Calculated properties

[HSE03] cubic SrTiO3, at 12 GPa: calculated bandgap = 3.07 eV [experiment: SrTiO3 (cubic perovskite, Pm-3m) at ambient pressure: band gap = 3.2 eV]
[WC] zirconium nickel antimonide (ZrNi2Sb) [P63/mmc, No. 194]: calculated bandgap = 0.00 eV
[GW (G0W0 from PBE)] magnesium zinc oxide (MgZnO2) [P-4m2, No. 115], strained +3.6% in shear between [100] and [001]: calculated bandgap = 3.87 eV [experiment: Mg0.5Zn0.5O (alloy): band gap = 4.5 eV (film)]
[GGA-PBE] Ga3AlO6 [Cm], +3% biaxial strain in the (001) plane, other dimensions held: calculated bandgap = 1.98 eV [experiment: Al0.5Ga1.5O3 (alloy, monoclinic beta, C2/m): band gap = 5.15 eV (film, XPS energy loss onset)]